When InKBr2 (space group P-3m1) is calculated with PBE (remark: doubtful), the hole eff. mass (directional harmonic avg.) is 1.613 mₑ. We ran LDA on V4S3Se3Te2 (space group Pm) and found that its net magnetic moment μ is 0.23 Bohr magnetons per atom. We ran PET-OMAD-S (machine-learned potential) on rock-salt tantalum monocarbide (at a pressure of 7.5 GPa) (remark: without LO-TO splitting) and found that its top zone-centre optical mode is 588 cm-1. We ran PBE+D3 on In2SeS (space group P-6m2) (remark: doubtful: it includes the strain energy of another functional's geometry) and found that its formation enthalpy is -0.56 eV atom⁻¹. We ran PBEsol on cubic potassium niobium oxide ((001)-plane biaxial strain: +2%, cell clamped out of plane) and found that its mean nearest-neighbor separation is 2.180 Å, its shortest center-to-vertex distance in the K coordination polyhedron is 2.847 Å and its maximum distance from K to its first-shell neighbors is 2.875 Å. We ran SevenNet-l3i5 (machine-learned potential) on InAuCu2 (space group F-43m) (at a pressure of 4 GPa) (remark: without LO-TO splitting) and found that its top zone-centre optical mode is 151 cm-1. We ran PBEsol on MnAlSr2O5F (space group Pmmm) (remark: not the ground state) and found that its Voigt–Reuss–Hill shear modulus is 113.8 GPa, its VRH-averaged elastic modulus E is 278.9 GPa, its largest single-site spin moment (m_max) is 2.317 Bohr magnetons, its isotropic Poisson ratio (VRH) is 0.226, its aggregate compressional wave velocity VP is 7.678 km s⁻¹ and its transverse acoustic velocity vT in polycrystalline form is 4.568 km s⁻¹. When ZnHgSSe (space group R3m) (ε_biax = -1.5% in the (0001) plane) is calculated with PET-OMat-S (machine-learned potential), the energy difference ΔE with respect to the unstrained lattice is 3.560 meV/atom and the avg. in-plane stress (+ = tension) is -1.535 GPa. We ran PBE on Bh PtCo (space group P-6m2) and found that its electronic DOS in a window of about ±0.2 eV centered on the Fermi energy is 0.963 states/eV per atom, its mean Fermi speed is 3.784 10⁵ m/s, its spin polarisation in the vicinity of the Fermi level is -62.85 % and its largest single-site spin moment (m_max) is 1.938 Bohr magnetons. When PtCo (P4/mmm) is measured, the ordered moment is 1.7 μB (for Co, on a powder). When Nb3TaN4 (space group R-3m) (at a pressure of 2 GPa) is calculated with revTPSS, the electronic DOS in a window of about ±0.2 eV centered on the Fermi energy is 0.433 states/eV per atom. We ran PBE on TaCrN2 (space group P4/mmm) (FM ordering) and found that its cell length a is 3.064 Å, its unit cell dimension c is 4.264 Å, its density is 10.83 g cm⁻³ and its mean nearest-neighbor separation is 2.132 Å. We ran PBE on WAlN2 (space group P3m1) and found that its cell length a is 2.996 Å, its unit cell dimension c is 5.805 Å, its density is 8.789 g cm⁻³ and its mean nearest-neighbor separation is 1.907 Å.